Computed values

Measurements on Mg0.5Zn0.5Ag (Fm-3m) find a volume of 16.78 Å³/atom (diffraction).
Q: What does WC give for ordered Mg0.5Zn0.5Ag (P4/mmm)?
A: The atomic volume is 16.3 Å^3/atom.

Q: What does r2SCAN give for neutral antisite C on the Si sublattice (C_Si) (site 1 of 6) in GeSi6C6Sn (Cm) (28-atom supercell)?
A: The density of electronic states g(E) within roughly 0.4 eV on either side of the Fermi level is 0.078 states/eV per atom.

Q: What does r2SCAN give for a (100) film of Rb2NaMnF6 (about 12 Å thick)?
A: The electron affinity is 4.29 eV.

Task: estimate the r2SCAN result for a Cu-on-Ni substitution (Cu_Ni) in strontium nickel silicide (Sr2NiSi3) (Pmm2) (1-in-4 replacement).
Answer: density of electronic states g(E) within roughly 0.4 eV on either side of the Fermi level 0.358 states/eV per atom